Simulation summary

NbCoPt2 (space group I4/mmm)
functional: r2SCAN
formation energy per atom: -0.55 eV atom⁻¹

hexagonal As₂CaCu₂Li (space group P6₃/mmc)
functional: PBE
formation energy per atom: -0.60 eV atom⁻¹

monoclinic MoO₄U (space group P2/c)
functional: r²SCAN+rVV10
formation energy per atom: -2.80 eV atom⁻¹

rhombohedral Ba₂O₆PbW (space group R3̄)
functional: HSE06
formation energy per atom: -2.33 eV atom⁻¹

tetragonal AgMg₂ (space group I4/mmm)
functional: r2SCAN
formation energy per atom: -0.15 eV atom⁻¹

orthorhombic Br₃CsCu₂ (space group Cmcm)
functional: HSEsol
formation energy per atom: -1.01 eV atom⁻¹

orthorhombic B₂BeRe₂ (space group Cmmm)
functional: r2SCAN
formation energy per atom: -0.25 eV atom⁻¹

OsAl (space group P4/nmm)
functional: r2SCAN
formation energy per atom: -0.22 eV atom⁻¹
expt.: OsAl (Pm-3m): formation enthalpy = -77 kJ/mol, or -0.399 eV/atom (powder, direct synthesis calorimetry)

tetragonal CoGa₅Np (space group P4/mmm)
functional: r2SCAN
formation energy per atom: -0.40 eV atom⁻¹

N2S4O4 (space group P1)
functional: r²SCAN+D4
formation energy per atom: -0.30 eV atom⁻¹

orthorhombic B₄Ru₅Th₂ (space group Fmmm)
functional: r2SCAN
formation energy per atom: -0.58 eV atom⁻¹

orthorhombic AgRb₂Se₄V (space group Fddd)
functional: r²SCAN+rVV10
formation energy per atom: -0.98 eV atom⁻¹

LaNi2BiAs (space group P4/nmm)
functional: r2SCAN
formation energy per atom: -0.67 eV atom⁻¹

NiPtAl3 (space group C2/m)
functional: r2SCAN
formation energy per atom: -0.85 eV atom⁻¹

trigonal Fe₂O₂S₂Sr (space group P3̄m1)
functional: r2SCAN
formation energy per atom: -1.55 eV atom⁻¹

monoclinic Rb₄S₁₀Sc₅ (space group C2/m)
functional: r2SCAN
formation energy per atom: -1.94 eV atom⁻¹

cubic Ce₃Sb (space group Pm3̄m)
functional: PBE
formation energy per atom: -0.57 eV atom⁻¹

tetragonal Ni₄Sb₅Sc₅ (space group I4̄)
functional: PBE
formation energy per atom: -0.89 eV atom⁻¹

hexagonal B₆MgV₂ (space group P6/mmm)
functional: r2SCAN
formation energy per atom: -0.56 eV atom⁻¹

tetragonal IrSi₂Ta₆ (space group I4/mcm)
functional: PBE
formation energy per atom: -0.53 eV atom⁻¹

O3-NaCrO2 (space group R-3m)
functional: HSE06
formation energy per atom: -2.18 eV atom⁻¹
expt.: formation enthalpy = -876.5 kJ/mol (298 K, Kubaschewski's thermochemical tables)

orthorhombic Li₂MgS₄Sn (space group Pmn2₁)
functional: r²SCAN+rVV10
formation energy per atom: -1.22 eV atom⁻¹

hexagonal BiCl₆NaPb (space group P6̄)
functional: r²SCAN+rVV10
formation energy per atom: -1.50 eV atom⁻¹

triclinic Fe₂IrO₈Tc (space group P1̄)
functional: r2SCAN
formation energy per atom: -1.39 eV atom⁻¹

tetragonal GeScTi (space group P4/nmm)
functional: PBE
formation energy per atom: -0.72 eV atom⁻¹

trigonal Ni₂Sc₃Te₂ (space group P3̄m1)
functional: r2SCAN
formation energy per atom: -0.91 eV atom⁻¹

GeSi2O6 (space group I-42m)
functional: PBE
formation energy per atom: -2.37 eV atom⁻¹

orthorhombic CrHO₂Sr (space group C222₁)
functional: PBE
formation energy per atom: -1.81 eV atom⁻¹

CuSe3Br (space group Pmna)
functional: PBE
formation energy per atom: -0.15 eV atom⁻¹

rhombohedral AsBr₅Mg₂Mn₂ (space group R3̄m)
functional: r²SCAN+U+rVV10
formation energy per atom: -1.27 eV atom⁻¹

CdMnOF2 (space group Cc)
functional: r²SCAN+U
formation energy per atom: -2.25 eV atom⁻¹

rhombohedral InNaS₂ (space group R3̄m)
functional: PBE
formation energy per atom: -0.88 eV atom⁻¹